DFT results

r²SCAN run on CaScCF in #11 finished: net magnetic moment μ = 0.00 Bohr magnetons per atom
r²SCAN run on LiMnAs in F-43m finished: maximum local moment m_max = 4.16 Bohr magnetons, μ_0M = 0.00 T, energy of the lowest non-ferromagnetic order relative to the ferromagnetic state = -182 meV per magnetic atom [measured: LiMnAs (tetragonal, antiferromagnetic, P4/nmm): ordered moment 3.72 μB (for Mn, 1.6 K, neutron powder diffraction)]
r²SCAN run on CrTi2Te2 in #139 finished: shear modulus μ = 23 GPa, modulus of elasticity = 55 GPa
r²SCAN+rVV10 run on SmAlSF4 in P-42m finished: density = 4.83 g/cm3, signed distance to the hull of all other phases (positive above) = 81 meV atom⁻¹
r²SCAN+U run on GaV2O5 in #15 finished: density = 4.40 g/cm3
r²SCAN+rVV10 run on KC12(PF6) in P-1 finished: density = 2.22 g/cm3, signed distance to the hull of all other phases (positive above) = 46 meV atom⁻¹, cohesive energy (E_coh) = 6.30 eV atom⁻¹, density of states at the Fermi energy = 0.00 per eV per atom
r²SCAN+rVV10 run on YPSe3 in Pna21 finished: cell volume per atom = 25.0 Å³ per atom
r²SCAN run on ScMnSi in #189 finished: maximum local moment m_max = 3.39 Bohr magnetons, μ_0M = 0.00 T, absolute value of the spin polarization at E_F = 0.00 %, energy of the lowest non-ferromagnetic order relative to the ferromagnetic state = -71 meV per magnetic atom